Computed values

Q: What does rVV10 give for a neutral O vacancy (site 2 of 3) in orthorhombic trivanadium heptoxide in Pmmn (calculated in a cell of 40 atoms)?
A: The mean outward shift of the defect site's first shell of neighbours is 0.866 Å and the largest shift of a host atom is 0.867 Å.

Q: What does AM05 give for the rhombohedral yttrium scandate(10-11) surface in R-3 (18.2 Å thin film)?
A: The electron affinity is 0.7 eV.

Task: estimate the r²SCAN+SOC result for the rhombohedral gold indium tin antimonide AuIn2Sn2Sb(11-20) surface in R-3m (8.1 Å thin film).
Answer: density of states within about 0.2 eV of the Fermi level 0.512 states/eV per atom

Q: What does PET-OMAD-S (machine-learned potential) give for a neutral S-on-Pd antisite defect in cubic palladium bismuth sulfide Pd3Bi2S2 in I213 (vs. pure elements, 28 atoms/cell)?
A: The formation energy is 1.6 eV.

Task: estimate the HSE06 result for LaZr8 in I4/mmm (remark: doubtful: it includes the strain energy of another functional's geometry).
Answer: formation energy 0.2 eV per atom

Task: estimate the r2SCAN result for the rhombohedral AsCdSbSn(11-20) surface in R3m (4.4 Å thin film).
Answer: mean distance to the nearest neighbour 2.606 Å, distance between the film's outermost nuclei 2.950 Å and shortest distance between two atoms 2.534 Å

Q: What does r²SCAN+D3(BJ) give for triclinic AuN2Se in P-1 (remark: doubtful)?
A: The hole mass (harmonic mean over directions) is 1.791 m_e.

Task: estimate the r2SCAN result for ZnCd4S3Se2 in Immm.
Answer: formation energy -0.6 eV per atom

Task: estimate the HSE06 result for a neutral H interstitial in CaPdSeO6 in P312 (27-atom cell).
Answer: largest shift of a host atom 0.304 Å

Q: What does PBEsol give for the (100) surface of NbFeNi2 in I4/mmm (3.6 Å film)?
A: The work function is 4.3 eV.

Task: estimate the LDA result for a sheet of AlPSiS in P3m1 (2 layers) (remark: doubtful).
Answer: electron affinity 5.3 eV

Task: estimate the HISS result for the (100) facet of tetragonal ZrTiCu intermetallic in P4/nmm (4.6 Å thin film).
Answer: theoretical band gap 0.0 eV

Q: What does r2SCAN give for Ba2Sr3Ca in Amm2?
A: The shear modulus (Hill average) is 4.01 GPa, the Young's modulus (Hill average) is 10.66 GPa, the highest zone-centre vibration of the computed cell is 103.5 cm⁻¹, the energy of mixing from Ba5Ca and Sr5Ca in the P-62m structure is 10.39 meV/atom, the Poisson's ratio (Hill average) is 0.330 and the longitudinal speed of sound in a polycrystal is 2.377 km/s.

Task: estimate the HISS result for the (001) facet of monoclinic Mn2Zn5 intermetallic in C2/c (10.2 Å thin film) (remark: not the ground state).
Answer: theoretical band gap 0.0 eV

Task: estimate the HSEsol result for the hexagonal manganese iridium nitride Mn2IrN(11-20) surface in P-6m2 (9.2 Å thin film).
Answer: largest spin moment on one atom 3.785 μB

Task: estimate the LDA result for the tetragonal thallium gallium diselenide(100) surface in I4/mcm (15.9 Å thin film).
Answer: electron affinity 5.4 eV

As measured, bulk Mn3P (I-4) has a band gap of 0 eV (a metal, no gap).
Q: What does HSE06 give for the orthorhombic manganese phosphide Mn3P(001) surface in Cmcm (5.2 Å thin film) (remark: not the ground state)?
A: The theoretical band gap is 0.0 eV.

Task: estimate the rVV10 result for a neutral Bi-on-Te antisite defect (site 2 of 5) in monoclinic Bi3SSbTe5 in Cm (vs. pure elements, 30 atoms/cell).
Answer: formation energy 1.2 eV

Q: What does r2SCAN give for RuIr2Cu2Al4 in I-4m2?
A: The theoretical band gap is 0.0 eV.

Task: estimate the PBEsol result for tetragonal sodium tantalum nitride NaTaN2 in I-42d.
Answer: lowest optical phonon at the zone centre (negative if imaginary) 132.7 cm⁻¹

Q: What does PBEsol give for a thin (100)-oriented layer of calcium magnesium antimonide CaMgSb2 (film thickness ca. 9 Å, Miller indices {100} in the underlying tetragonal lattice, Zn substitution at the outermost Mg positions)?
A: The theoretical band gap is 0.2 eV.

Task: estimate the PET-OMat-S (machine-learned potential) result for a neutral Fe vacancy (site 3 of 6) in tetragonal MnFe9CoPt intermetallic in P4mm (vs. pure elements, 24 atoms/cell).
Answer: formation energy 2.1 eV

Task: estimate the PBEsol result for monoclinic cesium nickel oxide Cs4NiO4 in C2/m.
Answer: net magnetic moment 0.2 μB per atom

Task: estimate the r2SCAN result for rhombohedral RuIr2Co2 intermetallic in R-3m.
Answer: lattice constant a 2.662 Å, lattice constant c 31.89 Å, density 15.35 g/cm³, mean distance to the nearest neighbour 2.596 Å and shortest distance between two atoms 2.593 Å

Q: What does PBEsol give for orthorhombic V4Cr3Ru intermetallic in Pmmm?
A: The density of states within about 0.4 eV of the Fermi level is 0.674 states/eV per atom.

Q: What does HSE06 give for triclinic Mg3S5SeZn3 in P1?
A: The mean distance from Mg to its 4 nearest neighbours is 2.463 Å.

Task: estimate the HSE06 result for a Te substitutional on P (site 3 of 8) in rhombohedral indium gallium phosphide InGa7P8 in R3m (1/24 substitution).
Answer: substitution energy 1.7 eV

Task: estimate the B1WC result for monoclinic Cl2O2Pb2Sr in C2/m.
Answer: theoretical band gap 3.4 eV

Q: What does PBEsol give for orthorhombic Au6Cu5 intermetallic in Immm?
A: The lowest optical phonon at the zone centre (negative if imaginary) is 52.75 cm⁻¹.

Task: estimate the PET-MAD-S 1.6 (machine-learned potential) result for the hexagonal B2Nb4SSn(11-20) surface in P-6m2 (6.6 Å thin film).
Answer: surface energy 2.5 J/m²

Task: estimate the LDA result for a thin (101)-oriented layer of V5W4Ru intermetallic (~9 Å thick ({510} of the parent cubic lattice), outermost V replaced by Cr).
Answer: work function 3.8 eV

Task: estimate the HSE06 result for a P substitutional on S in tetragonal Al2SSe2 in I41md (1/6 substitution).
Answer: lattice constant a 6.993 Å, lattice constant c 11.25 Å, mean distance from the doped site to its 2 nearest neighbours 2.334 Å and change in volume per atom 0.095 %